{"formula": "Ti2SrBaO6", "sg": "P4/mmm", "case": "under biaxial strain of +1.5% in the (001) plane", "xc": "rigid-ion Morse (force field)", "energy relative to the unstrained structure [meV atom⁻¹]": 3.833, "average in-plane stress (tensile positive) [GPa]": 3.224}
{"formula": "Sc2InN3", "sg": "C2/m", "xc": "LDA", "cell parameter a [Å]": 10.50, "b lattice parameter [Å]": 3.175, "length of lattice vector c [Å]": 9.010, "theoretical density [g cm⁻³]": 6.055, "average nearest-neighbor distance ⟨dNN⟩ [Å]": 2.197, "∠(a, c) of the conventional cell [°]": 115.7}
{"formula": "CuPt-ordered InP0.5As0.5", "case": "under biaxial strain of +1.5% in the (0001) plane", "xc": "PET-OMAD-S+D3(BJ) (machine-learned potential)", "lowest ω_opt(Γ) (< 0 if imaginary) [cm⁻¹]": 44.56}
{"formula": "TiNiGeSi", "sg": "Pm", "xc": "GGA-PBEsol", "shortest bond length from Ti to its first coordination sphere [Å]": 2.566, "longest Ti–X distance (X = first-shell neighbor) [Å]": 3.250}
{"formula": "zinc-blende ZnS", "sg": "F-43m", "xc": "PET-OMAD-S (machine-learned potential)", "average volume per atom [Å³/atom]": 19.2, "experiment": "volume 19.09 Å³/atom (diffraction)"}
{"formula": "AgHf2", "sg": "Fmmm", "xc": "GGA-PBE", "average volume per atom [Å³/atom]": 20.8}
{"formula": "NiPtGe", "sg": "I-4m2", "case": "under biaxial strain of -2.25% in the (001) plane", "xc": "r²SCAN", "calculated E_gap [eV]": 0.00}
{"formula": "ordered In0.5Ga0.5P", "sg": "P3m1", "xc": "GGA-PBE", "ΔEf [eV/atom]": -0.30}
{"formula": "TaHfC2", "sg": "P4/mmm", "xc": "AM05", "density of states N(E) averaged over approximately EF ± 0.2 eV [states/eV per atom]": 0.263, "⟨vF⟩ [10⁵ m/s]": 8.088}
{"formula": "Al2InPAs2", "sg": "Imm2", "xc": "LDA", "directionally averaged hole effective mass (harmonic mean) [m0]": 0.217}
{"formula": "MgCd2O3", "sg": "P-3m1", "case": "+2% biaxial strain in the (0001) plane", "xc": "GGA-PBE", "remark": "without LO-TO splitting", "top zone-centre optical mode [cm⁻¹]": 462}
{"formula": "ThCN", "sg": "C2/m", "case": "-2% biaxial strain in the (100) plane", "xc": "GGA-PBEsol", "average volume per atom [Å³/atom]": 16.1}
{"formula": "SnSSe", "case": "sheet", "xc": "HSE", "calculated E_gap [eV]": 1.65}
{"formula": "VTaTiSi6", "sg": "P2", "xc": "optB86b-vdW", "density of states N(E) averaged over approximately EF ± 0.2 eV [states/eV per atom]": 0.300}
{"formula": "Hf4C3N", "sg": "R-3m", "case": "under biaxial strain of +0.5% in the (0001) plane", "xc": "GGA-PBE", "average volume per atom [Å³/atom]": 12.4}
{"formula": "SiO2", "sg": "P4_12_12", "case": "under 4 GPa", "xc": "BKS (force field)", "enthalpy relative to the P63/mmc phase [meV atom⁻¹]": -135.4}
{"formula": "TiTaNi4", "sg": "F-43m", "xc": "rSCAN", "remark": "doubtful: it includes the strain energy of another functional's geometry", "ΔEf [eV/atom]": -0.27}
{"formula": "baddeleyite-type TiO2", "sg": "P21/c", "xc": "GLLB-SC", "calculated E_gap [eV]": 4.20, "experiment": "TiO2 (phase not stated): band gap 3.05 eV (at T above 800 K)"}
{"formula": "Cr2O3", "sg": "R-3c", "xc": "GGA-PBEsol", "electron band mass [m0]": 2.14}
{"formula": "ordered Hf0.4Zr0.6N", "sg": "R-3m", "xc": "r²SCAN", "density of states N(E) averaged over approximately EF ± 0.2 eV [states/eV per atom]": 0.311}
{"formula": "Ge2Sb2Se2Te3", "sg": "Cm", "xc": "r²SCAN", "average volume per atom [Å³/atom]": 30.5}
{"formula": "FeSbO4", "sg": "Cmmm", "case": "+2.4% uniaxial strain parallel to [010]", "xc": "rSCAN", "net magnetization [Bohr magnetons per atom]": 0.00}
{"formula": "rock-salt SnSb", "xc": "GGA-PBEsol", "density of states N(E) averaged over approximately EF ± 0.2 eV [states/eV per atom]": 0.431, "⟨vF⟩ [10⁵ m/s]": 13.88}
{"formula": "ordered Sn0.1Ge0.1Si0.8", "sg": "R3m", "case": "under biaxial strain of +1.5% in the (0001) plane", "xc": "HSE", "calculated minimum direct energy gap [eV]": 0.856}
{"formula": "ordered In0.4Ga0.6P", "sg": "R3m", "xc": "LDA", "electron band mass [m0]": 0.10}
{"formula": "NiPt3Si4", "sg": "Pm", "case": "under biaxial strain of -1% in the (010) plane", "xc": "GGA-PBE", "average volume per atom [Å³/atom]": 14.5}
{"formula": "MoNaSe3", "sg": "Pm-3m", "xc": "r²SCAN+rVV10", "calculated E_gap [eV]": 0.00}
{"formula": "VGeAl", "sg": "Fdd2", "xc": "SevenNet-l3i5 (machine-learned potential)", "shear modulus (VRH average) [GPa]": 54.65, "E_Hill [GPa]": 145.6, "ν_VRH": 0.332, "aggregate compressional wave velocity VP [km/s]": 6.158, "S-wave velocity of the polycrystalline material [km/s]": 3.090, "Debye temperature from elastic constants [K]": 422.6}
{"formula": "ZrTi6N7", "sg": "C2/m", "xc": "GGA-PBEsol", "density of states N(E) averaged over approximately EF ± 0.4 eV [states/eV per atom]": 0.397}
{"formula": "zinc-blende GaP", "case": "+2% strain along the [110] axis, no transverse cell relaxation", "xc": "PW91", "calculated minimum direct energy gap [eV]": 1.583, "experiment": "unstrained GaP (F-43m): smallest direct gap 2.77 eV (E0 transition)"}
{"formula": "Ti2Li4SiGeO10", "sg": "P-4m2", "xc": "GGA-PBEsol", "electron band mass [m0]": 2.16}
{"formula": "TiMg2SiO6", "sg": "R3", "xc": "HSE", "calculated E_gap [eV]": 5.21}